Calculated properties

* BaS3 in P-421m, holes: r²SCAN+SOC Seebeck coefficient α for a doping density of 1e+18/cm³ at 300 K 585 μV/K, Seebeck coefficient α for a doping density of 1e+19/cm³ at 300 K 389 μV/K, Seebeck coefficient α for a doping density of 1e+20/cm³ at 300 K 210 μV/K, Seebeck coefficient α for a doping density of 1e+21/cm³ at 300 K 87 μV/K
* AgGaTeSe in I212121, holes: HSE06+SOC highest power factor normalised by the relaxation time at 300 K 6.0 ×10¹⁰ W/(m K² s), highest power factor normalised by the relaxation time at 600 K 19 ×10¹⁰ W/(m K² s), highest power factor normalised by the relaxation time at 900 K 32 ×10¹⁰ W/(m K² s)
* CdP2 in I4122: r²SCAN+SOC (remark: The undoped crystal's own electrons and holes change the coefficient by 10 μV/K or more up to 10¹⁸ per cm³ at 900 K, and the second set's often at heavier doping and lower temperature too. Those values hang on the gap, and on giving electrons and holes the same relaxation time. r2SCAN usually makes a gap too narrow. HSE06 gives these bands a gap of 1.36 eV) undoped Seebeck coefficient at 600 K -232 μV/K, undoped Seebeck coefficient at 900 K -165 μV/K
* tetragonal Ag₂CaGe₂ in #139: r2SCAN meta-GGA resistivity temperature coefficient α at 300 K 0.35 % per K, volume resistivity at 77 K 2.1 μΩ·cm, resistivity of a 8 nm nanowire along the most favorable of the three axes at 300 K 22 μΩ·cm, current-weighted electron mean free path at 300 K 14 nm, Drude momentum relaxation time at 300 K 14 fs, electronic part of the thermal conductivity at 300 K derived from the electrical resistivity via the W–F law 63 W m⁻¹ K⁻¹
* Na3B7O12 in P-1: r2SCAN meta-GGA ε(0) 5.0
* monoclinic ordered Mg₀.₇₅Zn₀.₂₅V₂O₄ in #5, T/K = 300: r²SCAN+U κL along a 25 W m⁻¹ K⁻¹, lattice thermal conductivity along [010] 26 W m⁻¹ K⁻¹, phonon thermal conductivity parallel to c 24 W m⁻¹ K⁻¹
* normal spinel Mg2SnO4 in Fd-3m: r2SCAN meta-GGA ε(0) 9.2 [expt.: Mg2SnO4 (alloy, Fd-3m): static permittivity 7.6 (microwave cavity)]
* cubic S₄Se₄SiV₄ in #216: r²SCAN+U and PBEsol+U highest polar longitudinal optical phonon frequency 420 cm⁻¹
* Na3Cu(NO3)(P2O7)·3H2O in P21/m: HSE06 hybrid DFT high-frequency dielectric constant ε∞ 2.29, RI 1.51, double refraction 0.059, sub-bandgap reflectance 0.042, high-frequency polarizability α∞ 20.1 Å³ per formula unit
* monoclinic NiO₉S₃ in #9: r²SCAN+U and HSE06 (remark: signs depend on the cell's orientation) piezoelectric tensor component e11 0.17 C m⁻², piezoelectric tensor component e12 0.00 C m⁻², piezoelectric tensor component e13 -0.10 C m⁻², piezoelectric tensor component e15 0.05 C m⁻², piezoelectric tensor component e24 -0.05 C m⁻², piezoelectric tensor component e26 0.02 C m⁻²
* cubic GaIrTiZn in #216: r2SCAN meta-GGA (remark: has imaginary modes; without LO-TO splitting) highest phonon wavenumber at q = 0 (without LO–TO splitting) 257 cm⁻¹
* monoclinic NaO₂Y in #15, p-type carriers: r²SCAN+SOC Seebeck coefficient α for a doping density of 1e+18/cm³ at 600 K 831 μV/K, Seebeck coefficient α for a doping density of 1e+19/cm³ at 600 K 633 μV/K, Seebeck coefficient α for a doping density of 1e+20/cm³ at 600 K 435 μV/K, Seebeck coefficient α for a doping density of 1e+21/cm³ at 600 K 241 μV/K
* rhombohedral CoMn₃O₈ in #166: r²SCAN+U+rVV10 and HSE06 frequency of the strongest IR mode 487 cm⁻¹, intensity of the strongest infrared line 5615 km/mol, sum of infrared (IR) band intensities 11904 km/mol, highest polar longitudinal optical phonon frequency 719 cm⁻¹
* w-AsB, T/K = 600: r2SCAN meta-GGA frequency at 50% cumulative lattice thermal conductivity for 100 nm grains 191 cm⁻¹, frequency at 90% cumulative lattice thermal conductivity for 100 nm grains 262 cm⁻¹
* monoclinic Cs₂F₅Lu in #12: r2SCAN meta-GGA average Cs vibrational frequency ωav 64 cm⁻¹, average Lu vibrational frequency ωav 135 cm⁻¹, average F vibrational frequency ωav 230 cm⁻¹
* monoclinic B₃O₆Sb in #5: r2SCAN meta-GGA C44 21.3 GPa, C55 84.5 GPa, C66 79.3 GPa, C15 -53.7 GPa, C25 13.5 GPa, C35 -48.1 GPa